Crystal, Symmetry, Case, measured, Method, Remark, Result
Cs3H2F, Cmcm, -, -, HSE06, -, theoretical minimum vertical band gap 3.673 eV; median energy of optical transitions 11.27 eV
PbMgSe2, P4/mmm, -, -, HSE12s, -, theoretical Eg 0.0 eV
Mn2HfBa3O9, P-3m1, +4.5% shear deformation between [0001] and [11-20], -, mBJ, -, maximum site-projected spin moment 2.507 Bohr magnetons
C18H8N4S2, C2/m, -, -, r²SCAN+D3(BJ), -, volume 11 Å³/atom
IrTiGe, P-62m, -, "IrTiGe (Pnma): Debye temperature = 399 K (polycrystal, calorimetric, T^3 term of low-temperature specific heat)", HSE06, -, polycrystalline transverse sound velocity 2.949 km s⁻¹; Debye temperature (elastic) 397.3 K
PdPt2BiTe, P21/m, -, -, rMS-RPBEl, -, volume 21 Å³/atom
Li2MgCdN2, R3m, -, -, PBEsol, -, compression modulus 99 GPa
AsFCl2, Cm, -, -, rev-vdW-DF2, -, compression modulus 9 GPa
Bi2TeO6, Cmce, external pressure of 6 GPa, -, r²SCAN, -, strong-absorption edge at α = 10 × 10⁴ cm⁻¹ 3.541 eV; reflectance at 589 nm 17.21 %; real refractive index (589 nm) 2.418; imaginary part of the refractive index at 589 nm 0.000; real refractive index (193 nm) 2.517; imaginary part of the refractive index at 193 nm 1.365
YbTlF3, Pm-3m, keeping the CsYbF3 lattice, -, r²SCAN, 4f levels left out, median energy of optical transitions 8.451 eV
V2Sc2O7, C2/m, ferromagnetically ordered, -, r²SCAN, -, volume 13 Å³/atom
ZnSiO3, Amm2, -, ZnSiO3 (phase not stated): formation enthalpy = -1262 kJ/mol, WC, -, enthalpy of formation -2.2 eV per atom
ordered Cd0.25Zn0.75S0.5Se0.5, Cmm2, -, -, MACE-MPA-0 (machine-learned potential), -, enthalpy of formation -0.7 eV per atom
RbMgCuTe2, I-4m2, +1% uniaxial strain along [110], -, PBEsol, -, me* 0.16 mₑ
NiFeNb, Pma2, -, -, SOGGA, -, volume 12 Å³/atom
C8H32B6CrO2, P2_1/c, -, -, TASK, "not the ground state; doubtful: the run may have ended in a false, metastable or unconverged electronic or spin state", me* 8.78 mₑ
Al2B4As3PSb2, Cm, -1.5% [010] uniaxial strain, -, HSE06, -, me* 0.31 mₑ
Zn2LaSrSi2, Pmma, -, -, TM, -, density of states N(E) averaged over approximately EF ± 0.4 eV 0.506 states/eV per atom
Sn3Ni8, C2/m, -, -, r²SCAN, -, compression modulus 177 GPa
GeSiCSn, I212121, +2% uniaxial strain along [010], -, HSE06, -, maximum first-shell bond length around carbon 1.932 Å; strain averaged over the two transverse directions -0.537 %
SbSO, I4/mmm, -, -, r²SCAN, -, density of states N(E) averaged over approximately EF ± 0.2 eV 0.066 states/eV per atom
Ti2TaS4Se2, P3m1, -, -, r²SCAN+D3(BJ), -, density of states N(E) averaged over approximately EF ± 0.2 eV 0.510 states/eV per atom
Ga7AsSb6, I-4m2, -, -, r²SCAN, -, volumetric mass density 5.494 g/cm³; mean nearest-neighbor separation 2.620 Å; unit-cell edge length a 4.298 Å; c lattice constant 42.34 Å; mean distance d_avg of the 4 nearest atoms from the Ga site 2.628 Å
C24H56BiI9N4, P-1, -1.5% [010] uniaxial strain, -, PBEsol, doubtful, me* 4.38 mₑ